Simulation summary

BiCu3O2(SeO3)2Cl [Pmmn] / r2SCAN+D3 / atomic volume 14.6 Å³/atom [lab value: volume = 14.73 Å³/atom (diffraction)]